Computed values

Compound; Symmetry; Functional; Average volume per atom [Å³ per atom]; lab value
hexagonal Hf₃Ni₂Cu₃; P6̄2m, no. 189; r²SCAN; 15.3; -
Sn2GeSi; I-42d; r²SCAN; 27.9; -
rhombohedral ErHBr₂; R3m, no. 160; r2SCAN+rVV10; 21.4; -
trigonal ScTi₃Sn₂C₂; P3m1, no. 156; r²SCAN; 15.6; -
trigonal LiAgOsBr₆; P3̄1c, no. 163; r2SCAN+rVV10; 25.3; -
monoclinic Li₄GeIrO₆; C2, no. 5; r²SCAN; 8.8; -
monoclinic Ba₂CaIr₃O₁₂; C2/m, no. 12; r²SCAN; 13.9; -
monoclinic Ca₆Te₅; C2/m, no. 12; r2SCAN+rVV10; 33.8; -
tetragonal SrPt₂AlGe; P4/nmm, no. 129; r²SCAN; 19.6; -
orthorhombic Ra(OH)₂·H₂O; Pmc2₁, no. 26; r2SCAN+rVV10; 11.0; -
cubic Na₁₀YbSn₁₂; I4̄3m, no. 217; r²SCAN; 30.5; volume 30.35 Å³/atom (diffraction)
tetragonal ScZrRuIn; P4mm, no. 99; r²SCAN; 19.5; -
K2MoBr4Cl2; C2/m; r2SCAN+U+rVV10; 29.0; -
tetragonal Au₂PtAl; P4mm, no. 99; r²SCAN; 16.0; -
monoclinic C₁₄H₁₄Cl₂N₄Zn; P2₁, no. 4; r2SCAN+rVV10; 10.3; -
monoclinic YAcFe₂O₆; Cm, no. 8; r2SCAN+U; 12.1; -
beta-TiCl₃; -; r2SCAN+U+rVV10; 24.5; volume 24.77 Å³/atom (diffraction)
rhombohedral Ti₃TeS₈; R3̄m, no. 166; r2SCAN+rVV10; 21.3; -
cubic YbNi₄Au; F4̄3m, no. 216; r²SCAN; 13.6; -
hexagonal Sr₂NBr; P6₃/mmc, no. 194; r2SCAN+rVV10; 24.2; Sr2NBr (R-3m): volume 24.37 Å³/atom (diffraction)
monoclinic Mn₂RhIr₆; C2/m, no. 12; r²SCAN; 14.0; -
orthorhombic ThIn; Pbcm, no. 57; r²SCAN; 29.5; volume 29.22 Å³/atom (diffraction)
orthorhombic Hf₃Ni₄Ge₄; Immm, no. 71; r²SCAN; 14.7; -
cubic AgV₄Se₈; F4̄3m, no. 216; r²SCAN; 21.3; -